DFT results

1. WFe2 Laves phase: r2SCAN+rVV10 (remark: doubtful: the average over energy may be far from the value at the Fermi level itself, and can even change the other way) spin polarisation near the Fermi level -6.74 %
2. Al2PtCo2 [I4/mmm, #139]: DFT (PBE) spin polarisation near the Fermi level -60.06 %, largest spin moment on one atom 1.276 μB
3. ErNbO4 [I-4m2], +2% biaxial strain in the (001) plane: DFT (r2SCAN) spin polarisation near the Fermi level -99.99 %, largest spin moment on one atom 2.935 μB
4. SnVSe4, 2D sheet, +2% uniaxial strain along the shortest lattice vector: DFT (PBEsol) (remark: doubtful) spin polarisation near the Fermi level 49.10 %, largest spin moment on one atom 0.804 μB
5. Mn3Ba2As2O2 [I-4m2, #119], under uniaxial strain of -1% in the [110] direction: DFT (PBE) (remark: doubtful) spin polarisation near the Fermi level -44.77 %
6. FeRuBi2O6 [R3, #146], -3% equibiaxial strain in (11-20), other strain components zero: DFT (PBEsol) (remark: doubtful) spin polarisation near the Fermi level -73.14 %, largest spin moment on one atom 1.480 μB, energy relative to the unstrained cell 25.19 meV/atom
7. Sb2TaMoO8 [I-4, #82]: RPBE (remark: doubtful: the average over energy may be far from the value at the Fermi level itself, and can even change the other way) spin polarisation near the Fermi level 53.86 %
8. CuMg3S4 [P-6m2, #187]: DFT (PBEsol) spin polarisation near the Fermi level -30.99 %
9. DyNbS4 [I-4m2], at 3 GPa: DFT (PBE) spin polarisation near the Fermi level -96.68 %, largest spin moment on one atom 4.880 μB
10. RuCo2PdGe2 [P-6m2, #187], at 5 gigapascals: DFT (PBE) spin polarisation near the Fermi level -45.04 %, largest spin moment on one atom 0.993 μB
11. PdNi3 [Pmmn, #59]: DFT (PBE) spin polarisation near the Fermi level -83.03 %, largest spin moment on one atom 0.788 μB, energy relative to the Fm-3m structure -73.36 meV/atom
12. Ru2PbBaO6 [P4/mmm, #123]: DFT (PBE) spin polarisation near the Fermi level -0.86 %
13. AlGaNi6 [P4/mmm, #123], at 3 gigapascals: DFT (PBEsol) spin polarisation near the Fermi level -38.44 %, largest spin moment on one atom 0.243 μB
14. TiCo [Pm-3m, #221]: DFT (PBEsol) (remark: doubtful) spin polarisation near the Fermi level 16.33 %
15. Co9Rh2Ir [P-62m, #189], +2.25% equibiaxial strain in (0001): DFT (r2SCAN) spin polarisation near the Fermi level -59.29 %, largest spin moment on one atom 1.994 μB
16. Sr2NiWO6 [P4/mcc]: DFT (LDA) (remark: not the ground state) spin polarisation near the Fermi level -30.70 %, largest spin moment on one atom 0.886 μB; vs experiment: Sr2NiWO6 (I4/m): ordered moment = 1.9 μB (for Ni, give or take 0.2, at 1.5 K, by neutron diffraction, on a powder)
17. ReMoTe4 [P-6m2, #187], at 3 gigapascals: optB86b-vdW spin polarisation near the Fermi level 17.65 %, largest spin moment on one atom 0.416 μB
18. Ba2RuTaO6 [Fm-3m]: DFT (PBE) (remark: doubtful) spin polarisation near the Fermi level -79.99 %, largest spin moment on one atom 0.711 μB
19. antiperovskite NiFe3N, under uniaxial strain of +0.75% in the [110] direction: DFT (PBEsol) spin polarisation near the Fermi level -45.72 %, largest spin moment on one atom 2.283 μB, energy relative to the unstrained cell 0.244 meV/atom, uniaxial stress, positive in tension 1.539 GPa
20. Pt4GeV [P-6m2, #187], +2.4% equibiaxial strain in (0001), other strain components zero: LAK spin polarisation near the Fermi level 45.95 %, largest spin moment on one atom 1.699 μB
21. Sr2ZrRuO6 [P4/mmm], -0.5% uniaxial strain along [001]: DFT (PBEsol) spin polarisation near the Fermi level -0.15 %, uniaxial stress, positive in tension -1.477 GPa
22. Co2SiO4 [Fd-3m]: AM05+U spin polarisation near the Fermi level -99.80 %, largest spin moment on one atom 2.698 μB; vs experiment: Co2SiO4 (olivine, Pnma): ordered moment = 3.3 μB (for Co, neutron diffraction)
23. B2 FeCo [Pm-3m, #221], at 15 gigapascals: DFT (r2SCAN) (remark: doubtful) spin polarisation near the Fermi level -35.44 %
24. VLuO3 [Pm-3m, #221]: DFT (PBEsol) (remark: doubtful) spin polarisation near the Fermi level 19.47 %, largest spin moment on one atom 0.337 μB; vs experiment: VLuO3 (Pnma): ordered moment = 1.2 μB (single crystal, for V, single-crystal neutron diffraction and spherical neutron polarimetry)
25. Ca2RuSnO6 [P4/mmm], on the lattice of Pb2RuSnO6: DFT (PBE) (remark: doubtful) spin polarisation near the Fermi level -58.84 %, largest spin moment on one atom 1.427 μB
26. Co2Fe3 [Fmmm, #69]: DFT (PBEsol) spin polarisation near the Fermi level -35.37 %, largest spin moment on one atom 2.381 μB
27. cubic RuSrO3: DFT (LDA) spin polarisation near the Fermi level 11.26 %
28. CoO2, 2D sheet, uniaxial strain of +3.2% in the sheet plane, transverse to the shortest primitive vector: DFT (LDA) (remark: doubtful: the smearing may have much effect on the result) spin polarisation near the Fermi level -57.44 %, largest spin moment on one atom 0.682 μB
29. SrBeTiPb2 [P4/nmm], -1.5% biaxial strain in the (001) plane: DFT (PBEsol) spin polarisation near the Fermi level -19.82 %
30. ReWS2Se2 [P-6m2, #187], at 6 gigapascals: optB88-vdW spin polarisation near the Fermi level -11.18 %, largest spin moment on one atom 0.396 μB
31. CeLaH6 [R-3m, #166], +3% equibiaxial strain in (11-20), other strain components zero: DFT (PBE) spin polarisation near the Fermi level 99.03 %, largest spin moment on one atom 0.956 μB, energy relative to the unstrained cell 10.45 meV/atom, mean in-plane stress, positive in tension 5.365 GPa
32. Ni2Ir4Fe3Si3 [P-3m1, #164]: WC spin polarisation near the Fermi level -42.61 %, largest spin moment on one atom 2.771 μB